At the GGA-PBE level, NbAsI (Cm) (-4.5% uniaxial strain along [100]) shows a unit cell dimension a of 18.66 Å, a b-axis lattice constant of 3.612 Å, a unit cell dimension c of 7.012 Å, a density of 6.222 g/cm3, a nearest-neighbor distance averaged over all atoms of 2.627 Å and a shortest Nb nearest-neighbour distance of 2.482 Å.

At the rigid-ion Morse (force field) level, AlO3Sc (R32, rhombohedral) shows a Hill-averaged shear modulus G_H of 105.8 GPa, a Young's modulus E in the Hill approximation of 276.4 GPa, an elastic modulus C11 of 390.0 GPa, an elastic modulus C12 of 181.2 GPa, an elastic modulus C13 of 154.9 GPa and an elastic modulus C33 of 375.3 GPa. As measured, AlO3Sc (perovskite, Pnma) has a shear modulus of 140 GPa (isotropic aggregate value).

At the DFT-LDA level, double perovskite Ba2CoMoO6 (under biaxial strain of +2% in the (001) plane) shows an average DOS within approximately ±0.2 eV of the Fermi level of 0.436 states/eV per atom, a spin polarisation of the electronic states near the Fermi level of -97.63 % and a largest local spin magnetic moment μ_spin of 2.544 μ_B. In experiments on unstrained Ba2CoMoO6 (Fm-3m), the ordered moment is 2 μB (for Co, 4 K, neutron diffraction).

According to r²SCAN, CTiW (P3m1, trigonal) has an average DOS within approximately ±0.2 eV of the Fermi level of 0.249 states/eV per atom and a mean Fermi velocity ⟨v_F⟩ of 2.351 10⁵ m/s.